{"compound": "MgAgAs-type LuNiSb", "method": "PBE+U", "K_0 [GPa]": 95}
{"compound": "Cu (copper)", "measured": "bulk modulus 137 GPa", "method": "r2SCAN", "K_0 [GPa]": 163}
{"compound": "MoRu2Ni2Al4", "space_group": "P3m1", "method": "PET-OMat-S (machine-learned potential)", "K_0 [GPa]": 134}
{"compound": "Fe3Pd", "space_group": "C2/m", "method": "MACE-MPA-0 (machine-learned potential)", "K_0 [GPa]": 132}
{"compound": "Cr4TiVC4", "space_group": "C2/m", "method": "PET-OMat-S (machine-learned potential)", "K_0 [GPa]": 204}
{"compound": "In4S2SeTe", "space_group": "P3m1", "method": "LDA", "K_0 [GPa]": 34}
{"compound": "α-germanium(II) selenide", "measured": "bulk modulus 37.9 GPa", "method": "LDA", "K_0 [GPa]": 45}
{"compound": "As2BIn", "space_group": "P-4m2", "method": "PET-OMAD-S (machine-learned potential)", "K_0 [GPa]": 80}
{"compound": "cubic MoO3Pb", "method": "PET-OMat-S (machine-learned potential)", "K_0 [GPa]": 155}
{"compound": "AlGa3In4N8", "space_group": "Pm", "method": "GFN1-xTB (tight binding)", "K_0 [GPa]": 87}
{"compound": "diamond (carbon)", "measured": "bulk modulus 443 GPa (diamond)", "method": "MACE-MPA-0 (machine-learned potential)", "K_0 [GPa]": 359}
{"compound": "3R-moly disulfide", "measured": "bulk modulus 49 GPa (3-layer polytype, powder, 300 K, synchrotron X-ray diffraction)", "method": "PBE+D3(BJ)", "K_0 [GPa]": 63}
{"compound": "MoAs (molybdenum monoarsenide)", "space_group": "I4_1md", "system": "in the NbAs lattice", "method": "LDA", "K_0 [GPa]": 148}
{"compound": "Hg6SSe5", "space_group": "R3", "method": "Stillinger-Weber (force field)", "K_0 [GPa]": 54}
{"compound": "AlAs3GaIn", "space_group": "P3m1", "method": "PBEsol", "K_0 [GPa]": 65}
{"compound": "Ag2BaTe4Zr", "space_group": "Cmm2", "method": "PBE", "K_0 [GPa]": 18}